Simulation summary

Compound; Symmetry; System; measured; Theory; Remark; Result
IrNb; Pmma, orthorhombic; Mg substitutional on Nb (site 2 of 2), 1 in 12; -; DFT-r2SCAN; -; N(E) within ~0.4 eV of EF 0.687 states/eV per atom
BiCuAuIn; P3m1, trigonal; neutral vacancy on the Cu sublattice, 36-atom cell; -; DFT-PBEsol; -; N(E) within ~0.4 eV of EF 0.385 states/eV per atom
Al₄Cu₃Pt₂; P2/m, monoclinic; -; -; DFT (LDA); -; N(E) within ~0.4 eV of EF 0.354 states/eV per atom
L12 Fe₃Ge; -; -; ordered moment = 2.2 μB (for Fe, by magnetisation measurements); LDA (VWN); -; "N(E) within ~0.4 eV of EF 1.058 states/eV per atom; spin polarization near EF -54.27 %; max. atomic spin moment ms 2.054 μ_B"
Al₂Ni₃PdZr₂; P3m1, trigonal; Sn substitutional on Al (next to 3 Ni and 3 Pd), 1 in 8; -; r2SCAN+SOC; -; N(E) within ~0.4 eV of EF 0.564 states/eV per atom
Ni₃La₄Sb₈; P4̄m2, tetragonal; Bi substitutional on Sb (site 3 of 4), 6.25% Bi; -; DFT-HSE06; doubtful: the cells may differ in a second way, such as a distortion that only some of them made, so their differences needn't come from the stated change; N(E) within ~0.4 eV of EF 0.429 states/eV per atom
In₃Mg₂; R3̄m, rhombohedral; neutral vacancy on the In sublattice (next to 9 In and 3 Mg), 35-atom cell; -; TM; -; N(E) within ~0.4 eV of EF 0.369 states/eV per atom
MoHf₂Ti₂C₅; R3̄m, rhombohedral; vanadium substitutional on Hf, 1 in 8; -; DFT-HSE06; -; N(E) within ~0.4 eV of EF 0.171 states/eV per atom
rock-salt indium monoarsenide; Fm3̄m, cubic; Au substitutional on In, 1 in 27; -; DFT-r2SCAN; doubtful; N(E) within ~0.4 eV of EF 0.435 states/eV per atom
YCa₆Se₈; Fm3̄m, cubic; neutral vacancy on the Se sublattice (5-fold site), 30-atom cell; -; rev-vdW-DF2; -; N(E) within ~0.4 eV of EF 0.002 states/eV per atom
Sn₃La₅Br; P6₃/mcm, hexagonal; neutral antisite Sn on the Br sublattice, 36-atom cell; -; DFT-PBEsol; -; N(E) within ~0.4 eV of EF 0.934 states/eV per atom
SnGaCu₂La; P4/nmm, tetragonal; -; -; DFT-HSE06; -; N(E) within ~0.4 eV of EF 0.356 states/eV per atom